Calculated properties

ScTe in P63/mmc was studied in MACE-MPA-0 (machine-learned potential), where its volume equals 25.5 Å³ per atom. In experiments on it, the volume is 24.71 Å³/atom (293 K, diffraction).

Within rev-vdW-DF2, tin dibromide in Pnma (-1.5% uniaxial strain along [001]) is found to have a volume of 30.9 Å³ per atom.

MnPt5 in Amm2 was studied in DFT (PBEsol), where its volume equals 14.8 Å³ per atom.

Within DFT (LDA), tin(II) oxide in P-62m is found to have a volume of 15.9 Å³ per atom. Experiment gives SnO (P4/nmm) a volume of 17.48 Å³/atom (diffraction).

Within MACE-MPA-0 (machine-learned potential), YSc2S3 in P-3m1 (-3% uniaxial strain along [11-20]) is found to have a volume of 18.6 Å³ per atom.

Within hybrid DFT (HSE06), Sc4Hf2TlIn in P4/mmm (-0.75% biaxial strain in the (001) plane) is found to have a volume of 23.0 Å³ per atom.

Within DFT (r2SCAN), GeSiO4 in P-421m (+0.8% biaxial strain in the (001) plane) is found to have a volume of 8.6 Å³ per atom.

YRhH6 in R-3m was studied in hybrid DFT (HSE06), where its volume equals 8.1 Å³ per atom.

Mg2SnCdTe4 in C2/m was studied in DFT (r2SCAN), where its volume equals 28.3 Å³ per atom.

AgZn2GaS2Se2 in Cm was studied in DFT (r2SCAN), where its volume equals 22.2 Å³ per atom.

Within rev-vdW-DF2, SrGeH6 in Fm-3m is found to have a volume of 16.6 Å³ per atom.

Within LAK, Mg6GaAl in P4/mmm is found to have a volume of 20.3 Å³ per atom.